First-principles data

NiAgAl2 (R-3m); MACE-MPA-0 (machine-learned potential); mean atomic volume 15 Å3/atom
ordered PbHf0.5Zr0.5O3 (Fm-3m); HSE06@PBE; computed energy gap 3.5 eV
HfZrO4 (Cmmm); GGA-PBE (remark: doubtful: it includes the strain energy of another functional's geometry); energy difference ΔE with respect to the P21 phase 32.80 meV per atom
GeSO3 (P21/m); r²SCAN; harmonic mean of the directional hole effective masses 1.541 mₑ
SrSnZr2O6 (P4/mmm), under 4 GPa; PBE0@PBE; computed Eg^dir 4.917 eV
Fe2NiB (I-4), +0.5% biaxial strain in the (001) plane; GGA-PBEsol; magnetic moment 1.0 μB per atom
Sn3SSe5 (P3m1); GGA-PBEsol; computed Eg^dir 0.732 eV; vs measured: Sn3SSe5 (alloy, P-3m1): optical gap = 1.41 eV (300 K, piezoreflectance)
CrFeNi2P2 (P-62m); GGA-PBE; mean atomic volume 11 Å3/atom
HgZnSeTe (P2), +3% biaxial strain in the (001) plane; GGA-PBEsol; maximum first-shell Zn–neighbour separation r_max 2.821 angstrom; lattice strain perpendicular to the (001) planes -3.000 %
alpha-Si3N4 (P31c), -2.4% uniaxial strain along [11-20], other dimensions held; GFN1-xTB (tight binding); elastic strain energy 6.463 meV per atom; longitudinal stress in uniaxial tension (+) or compression (−) -7.628 GPa
TaWC (P3m1); PET-OMAD-S (machine-learned potential); elastic stiffness constant C44 103.3 GPa; isotropic Poisson ratio (VRH) 0.309; longitudinal wave velocity of the polycrystalline aggregate 5.187 km/s; polycrystalline transverse sound velocity 2.726 km/s; Debye temperature ΘD from the average sound velocity 386.8 K
HfZrNbS6 (P3m1), +3.6% shear strain between [1-100] and [11-20]; PBE+D3(BJ); avg. NN distance rNN 2.508 angstrom; shortest Hf–neighbor distance in the first coordination shell 2.507 angstrom; maximum first-shell Hf–neighbour separation r_max 2.534 angstrom
Co2PtPd (Pmmm); EAM (force field) (remark: without LO-TO splitting); highest phonon wavenumber at q = 0 (without LO–TO splitting) 256 1/cm
Ca4PdO6 (R-3c), biaxial ε∥ = -3.6%, (0001) plane; GGA-PBE; harmonic mean of the directional hole effective masses 1.882 mₑ; elastic strain energy 22.88 meV per atom; direction-averaged in-plane stress σip (positive for tension) -8.038 GPa
ordered CdS0.6Se0.4 (R3m), uniaxial strain ∥ [0001]: +0.75%; PET-MAD-S 1.6 (machine-learned potential); mean atomic volume 27 Å3/atom
Co5PdNi4 (P3m1), biaxial ε∥ = -2.25%, (0001) plane; SevenNet-0 (machine-learned potential); mean atomic volume 11 Å3/atom
K4AsF (R-3m); PBE+D3(BJ); harmonic mean of the directional hole effective masses 1.357 mₑ
ordered In0.5Al0.5P0.5As0.5 (P3m1), fixed InGaPAs cell; PBE+SOC; computed Eg^dir 0.604 eV
ordered CdS0.5Te0.5 (R3m), uniaxial strain ∥ [1-100]: +2%; PET-MAD-S 1.6+D3(BJ) (machine-learned potential); elastic strain energy 1.553 meV per atom; longitudinal stress in uniaxial tension (+) or compression (−) 0.828 GPa
Ta2SiGe (Pmmm); PET-MAD-S 1.6 (machine-learned potential); formation enthalpy -0.1 eV atom⁻¹
SrTi2GeO6 (P4/mmm); r²SCAN; formation enthalpy -2.8 eV atom⁻¹
AuAg2CuIn (R3m); GGA-PBEsol (remark: doubtful); average DOS within approximately ±0.2 eV of the Fermi level 0.268 states/eV per atom
PtNi3Ge2Si2 (Pm), biaxial ε∥ = +0.75%, (001) plane; GGA-PBE; a 5.464 angstrom; cell length b 3.498 angstrom; lattice parameter c 5.817 angstrom; theoretical density 8.553 g cm⁻³; avg. NN distance rNN 2.355 angstrom; shortest Pt–neighbor distance in the first coordination shell 2.376 angstrom
diamond cubic Si (Fd-3m); HSEsol; computed Eg^dir 3.305 eV; vs measured: smallest direct gap = 3.4 eV (298 K, at Γ)
CuSbSe2 (R3m); GGA-PBE; formation enthalpy 0.0 eV atom⁻¹; vs measured: CuSbSe2 (Pnma): formation enthalpy = -98.49 kJ/mol (powder, 298 K, EMF)
Mg2TiSiO6 (R3), uniaxial strain ∥ [0001]: -2.4%; GGA-PBEsol; mean atomic volume 9 Å3/atom
NbZn2 (Fd-3m), on the lattice of ZrZn2; GGA-PBE; average DOS within approximately ±0.2 eV of the Fermi level 0.474 states/eV per atom
CdGa2O4 (I-4), under 4 GPa; PBE0@PBE; computed Eg^dir 4.179 eV; vs measured: CdGa2O4 (Fd-3m) at ambient pressure: band gap = 3.5 eV (powder, diffuse reflectance)
Mn2FeNi9 (Cmmm); vdW-DF-cx (remark: doubtful: it includes the strain energy of another functional's geometry); formation enthalpy -0.1 eV atom⁻¹
Ba2LuMn4O8 (Cmmm); PBE+U; maximum local spin moment 4.380 μB
CsPbBr3 (Amm2); GGA-PBE; energy difference ΔE with respect to the Pm-3m phase -15.79 meV per atom
ordered W0.5Mo0.5O3 (Pmm2), (001) biaxial strain, ε∥ = +2.4%, ε⊥ = 0; GGA-PBE (remark: doubtful); elastic strain energy 23.17 meV per atom